Computed values

With PET-MAD-S 1.6 (machine-learned potential), we obtain for ScCu2 (I4/mmm) (-0.8% biaxial strain in the (001) plane) a mean atomic volume of 14.8 Å^3/atom.
With PET-MAD-S 1.6 (machine-learned potential), we obtain for CuO (P42/mmc) (at 4 GPa) a mean atomic volume of 10.4 Å^3/atom. Experimentally, CuO (C2/c) at ambient pressure has a volume of 10.13 Å³/atom (diffraction).
Calculations on AuCl$_{4}$In (C2/m) with PBE+D3(BJ) yield a mean atomic volume of 25.7 Å^3/atom.
With DFT (PBEsol), we obtain for CaO$_{6}$Ru$_{2}$Sr (Amm2) (uniaxially strained by -0.8% along [001]) a mean atomic volume of 11.4 Å^3/atom.
Calculations on magnesite (magnesium carbonate) (+1.5% isotropic strain within the (11$\bar{2}$0) plane) with DFT (PBE) yield a mean atomic volume of 9.8 Å^3/atom. When unstrained MgCO3 (R-3c) is measured, the volume is 9.31 Å³/atom (297 K, diffraction).
Calculations on CuPt-ordered Ga2PAs (R3m) with DFT-LDA yield a mean atomic volume of 21.1 Å^3/atom.
Calculations on RhV$_{3}$ (Pm$\bar{3}$n) with SevenNet-0 (machine-learned potential) yield a mean atomic volume of 13.6 Å^3/atom. Experimentally, RhV3 (Pm-3n) has a volume of 13.54 Å³/atom (diffraction).
With rev-vdW-DF2, we obtain for Al$_{3}$B$_{5}$N$_{8}$ (C2) (+1.5% isotropic strain within the (100) plane) a mean atomic volume of 8.9 Å^3/atom.
With PET-MAD-S 1.6 (machine-learned potential), we obtain for O$_{4}$RuW (Cmmm) (+1.2% isotropic strain within the (001) plane) a mean atomic volume of 11.0 Å^3/atom.
Calculations on GeHf$_{2}$O$_{8}$Sn (Immm) (uniaxially strained by -2.4% along [100]) with SevenNet-l3i5+D3(BJ) (machine-learned potential) yield a mean atomic volume of 11.7 Å^3/atom.
Calculations on Mg2CdZn2Te5 (Imm2) with r2SCAN meta-GGA yield a mean atomic volume of 31.9 Å^3/atom.
With DFT-LDA, we obtain for InN (indium mononitride) (P6$_{3}$/mmc) a mean atomic volume of 12.6 Å^3/atom. In experiments on InN (P63mc), the volume is 15.39 Å³/atom (diffraction).
Calculations on BaK$_{2}$S$_{2}$ (P$\bar{3}$m1) with PBE+D3(BJ) yield a mean atomic volume of 32.5 Å^3/atom.
With DFT (PBEsol), we obtain for CrNaO2 (R-3m) (at 10 GPa) a mean atomic volume of 11.3 Å^3/atom.
Calculations on rocksalt zirconium(III) nitride with DFT (PBEsol) yield a mean atomic volume of 11.7 Å^3/atom. In the lab, ZrN (Fm-3m) shows a volume of 11.99 Å³/atom (diffraction).
Calculations on kesterite-type Cu$_{2}$MgS$_{4}$Sn (uniaxially strained by +0.75% along [001]) with DFT (PBEsol) yield a mean atomic volume of 20.3 Å^3/atom.